First-principles data

According to EAM (force field), CoCu2Al2 (space group I4/mmm) has a cell volume per atom of 14 A^3/atom.
According to r2SCAN+SOC, the (101) surface of Nb3IrPt2 (space group P4/mmm) (10.9 Å film) (remark: doubtful: it includes the strain energy of another functional's geometry) has a γ_surf of 2.8 J/m².
According to SCAN+rVV10, beryllium substituting for nickel in O1-nickel dioxide (space group No. 164) (1 in 9) has a total spin moment ms of the cell of 2 Bohr magnetons and a maximum spin magnetic moment on a single atom of 0.293 Bohr magnetons.
At the HSE06 level, RhCo8 intermetallic (space group No. 139) shows a total magnetic moment per atom of 1.8 μB per atom.
According to HSE06, AgSnInSe3 (silver tin indium selenide) (space group No. 63) has an enthalpy of formation of -0.4 eV per atom.
According to PBEsol, the (10-10) surface plane of La3CrAl3Ge2 (lanthanum chromium aluminum germanide) (space group No. 189) (18.6 Å film) has a γ_surf of 1.2 J/m².
At the PBEsol level, a neutral Sr vacancy in Sr2Pt3AgAl4 (space group P-4m2) (30-atom cell, from the pure elements) shows an energy of formation of 3.2 eV.
According to vdW-DF2, the (110) surface plane of Ba3Mg2Zn intermetallic (space group No. 123) (11.6 Å film) has a workfunction of 2.9 eV.
According to r²SCAN, the (10-10) surface plane of AuPd2InSn2 intermetallic (space group No. 164) (11.9 Å film) has a workfunction of 4.4 eV.
According to LDA, a neutral Be vacancy (site 1 of 2) in Be2Cd2Zn3S7 (space group Cm) (42-atom cell, from the pure elements) (remark: doubtful: it includes the strain energy of another functional's geometry) has an energy of formation of 4.4 eV.
According to r²SCAN, Ag substituting for Pt in VPt3 (space group P63/mmc) (1 in 18) has a unit-cell edge length a of 5.514 Å, a cell length c of 4.502 Å, an average nearest-neighbor distance at the 12-coordinate dopant site of 2.781 Å and a volume change per atom of 0.586 %.
According to r2SCAN+SOC, CdZn3S2Te2 (space group P3m1) has a hole eff. mass (directional harmonic avg.) of 0.235 mₑ.
At the r2SCAN+rVV10 level, Ti4Mn4Co4Sn3Ge (space group No. 215) shows a cell volume per atom of 13 A^3/atom.
At the r²SCAN level, a neutral aluminum-on-gold antisite in Au3Ag7Al intermetallic (space group No. 143) (33-atom cell) shows a mean radial displacement of the defect's first coordination shell (positive outward) of -0.058 Å and a maximum change in position of a host atom of 0.240 Å.
At the BEEF-vdW level, the (001) surface plane of Ta2RuPt intermetallic (space group No. 12) (4.8 Å film) (remark: doubtful: it includes the strain energy of another functional's geometry) shows a γ_surf of 2.1 J/m².
According to PET-MAD-S 1.6 (machine-learned potential), bismuth substituting for tin in Sc5Sn3 intermetallic (space group No. 193) (1 in 12) has a substitutional energy of 0.2 eV.
At the HSEsol level, the (100) surface plane of Zr2Mo3Ge4 (zirconium molybdenum germanide) (space group No. 14) (12.8 Å film) shows a workfunction of 4.5 eV.
According to LDA, a neutral scandium-on-ruthenium antisite in Sc3RuAl2 intermetallic (space group No. 123) (24-atom cell) has a N(E) within ~0.4 eV of EF of 0.633 states/eV per atom.
At the HSE06 level, kesterite CZTSe (space group No. 82) (remark: doubtful) shows a computed max. energy gap near EF of 0.802 eV. Experimentally, it has a band gap of 1.0 eV.
At the PBEsol level, Mo3Ru2Ni (space group P-6m2) shows a minimum optical phonon frequency ω_min at the Γ point (imaginary modes negative) of 68.97 cm^-1.
According to MACE-MPA-0 (machine-learned potential), Pd3Al intermetallic (space group No. 221) has an isotropic shear modulus μ (Hill approximation) of 55.72 GPa, an aggregate Young's modulus Y (VRH) of 148.5 GPa, a C11 of 189.3 GPa, a C12 of 127.5 GPa, a C44 of 82.60 GPa and an isotropic Poisson ratio (VRH) of 0.333.
At the r2SCAN+D4 level, In3SbTe6 (space group Pm) (remark: doubtful: it includes the strain energy of another functional's geometry) shows an enthalpy of formation of -0.3 eV per atom.
According to PBEsol, the (110) surface plane of LaAgZn2 intermetallic (space group No. 225) (4.8 Å film) has a γ_surf of 0.9 J/m².
At the HSE06 level, molybdenum substituting for zirconium in tetragonal zirconia (1 in 8) shows a unit-cell edge length a of 3.594 Å, a cell length c of 5.082 Å, an average nearest-neighbor distance at the 4-coordinate dopant site of 1.978 Å and a volume change per atom of -2.052 %.
At the r²SCAN level, the (100) surface plane of Y2Pd2Cu3 intermetallic (space group No. 12) (8.9 Å film) shows a γ_surf of 1.3 J/m².
At the PBEsol level, silver substituting for zinc (site 3 of 3) in SrZn11 intermetallic (space group No. 141) (1 in 22) shows a substitutional energy of 0.0 eV.
At the PET-OMAD-S (machine-learned potential) level, the (11-20) Cd4ZnSTe4 surface (space group No. 160) (4.4 Å film) shows a γ_surf of 0.2 J/m².
At the r²SCAN level, hydrogen substituting for oxygen in ferroelectric lithium niobate (1 in 24) (remark: doubtful) shows a total spin moment ms of the cell of 0.333 Bohr magnetons and a maximum spin magnetic moment on a single atom of 0.090 Bohr magnetons.
At the PET-MAD-S 1.6 (machine-learned potential) level, a neutral vacancy on the silver sublattice in AuAgIn4 intermetallic (space group No. 123) (24-atom cell, from the pure elements) shows an energy of formation of 0.4 eV.
According to optB88-vdW, magnesium substituting for gold in B11 TiAu (space group No. 129) (1 in 16) has a N(E) within ~0.4 eV of EF of 0.632 states/eV per atom.
At the r2SCAN+rVV10 level, a 2D sheet of Mo2SeTe3 (space group No. 10) (1 layer) shows an enthalpy of formation of -0.3 eV per atom.
At the r²SCAN level, InBi3Te4 (indium bismuth telluride) (space group No. 139) (remark: doubtful) shows a N(E) within ~0.4 eV of EF of 0.474 states/eV per atom.